Computed values

compound; space group; system; functional; remark; result; experiment
N3 Sc2 V1; P-3m1, trigonal; +3.6% strain applied along the [11-20] axis; DFT-LDA; -; "density of states within about 0.2 eV of the Fermi level 0.293 states/eV per atom; energy relative to the unstrained cell 16.62 meV/atom; uniaxial stress, positive in tension 14.81 GPa"; -
Cd5SSe2Te2; Imm2; -; Stillinger-Weber (force field); -; lowest optical phonon at the zone centre (negative if imaginary) 46.92 cm⁻¹; -
As1 Bi1 S2; P3m1, trigonal; -; vdW-DF-cx; -; energy of formation -0.26 eV per atom; -
zinc-blende GaN; F-43m; +1.5% uniaxial strain along [111], other dimensions held; Stillinger-Weber (force field); without LO-TO splitting; top optical phonon 856 cm⁻¹; unstrained GaN (F-43m): highest zone-centre phonon = 552 cm⁻¹
B1 Re3; Cmcm, orthorhombic; under an applied pressure of 12 GPa; PET-OMAD-S (machine-learned potential); -; volume 11.8 Å³ per atom; B1 Re3 (Cmcm) at ambient pressure: volume = 12.21 Å³/atom (diffraction)
ordered Sn0.125Ge0.125Si0.75; R3m, rhombohedral; under an applied pressure of 3 GPa; DFT-LDA; -; lowest optical phonon at the zone centre (negative if imaginary) 71.68 cm⁻¹; -
Ge1 Si3 V1 W1; Amm2, orthorhombic; -; PET-OMAD-S (machine-learned potential); -; lowest optical phonon at the zone centre (negative if imaginary) 155.7 cm⁻¹; -
CaPb5SnGeO2; Amm2; -; GGA-PBEsol; -; energy of formation -0.55 eV per atom; -
Co6 Mo1 Zr1; Pmm2, orthorhombic; -; EAM (force field); without LO-TO splitting; top optical phonon 306 cm⁻¹; -
Bi2 Pd1 Pt1 Sc2; R3m, rhombohedral; -; GGA-PBE; -; bulk modulus 92 GPa; -
Hg3 Se1 Te5 Zn3; P3m1, trigonal; -; HSE06 hybrid DFT; -; calculated smallest direct gap 0.524 eV; -
La1 Na1 O6 Ti2; I-42m, tetragonal; +1.2% (100) biaxial strain; GGA-PBEsol; -; volume 11.6 Å³ per atom; -
B2 Ta1 Ti1; R-3m, rhombohedral; -; GGA-PBE; -; energy of formation -0.52 eV per atom; -
α-GaPO4; P3121; -; MACE-MPA-0 (machine-learned potential); -; energy of formation -2.30 eV per atom; formation enthalpy = -1413 kJ/mol (trigonal)
Ge1 N2 O1 Si1; Cc, monoclinic; -; PET-OMAD-S (machine-learned potential); -; volume 12.9 Å³ per atom; -
RuO2; P42/mnm; -; PET-MAD-S 1.6 (machine-learned potential); -; volume 10.4 Å³ per atom; volume = 10.45 Å³/atom (diffraction)
ordered Mo0.75W0.25S2; P-6m2, hexagonal; -; PBE+D3(BJ); -; energy of formation -1.01 eV per atom; -
YAlO3; R-3c; -; GGA-PBE; without LO-TO splitting; top optical phonon 739 cm⁻¹; -
Ga2 Mn1 O6 Si1; P-6m2, hexagonal; using the MnGa2GeO6 cell parameters; GGA-PBE; -; calculated band gap 0.00 eV; -
Al3 B1 Ga2 N6; P3m1, trigonal; using the In2Al3BN6 cell parameters; optB88-vdW; -; calculated band gap 1.92 eV; -
S1 Se5; P1, triclinic; -2% strain applied along the [001] axis; HSE06@PBE; -; calculated band gap 1.73 eV; -
Br3 Cl3 Cs2 Pb2; R-3m, rhombohedral; -1% (0001) biaxial strain; GGA-PBEsol; -; "energy relative to the unstrained cell 0.605 meV/atom; mean in-plane stress, positive in tension -0.217 GPa"; -
Co1 O1; R-3m, rhombohedral; -; GGA-PBE; -; net moment 0.00 μB per atom; -
Ba3 Hf2 O9 Zr1; Cmmm, orthorhombic; -; MACE-MPA-0 (machine-learned potential); -; bulk modulus 156 GPa; -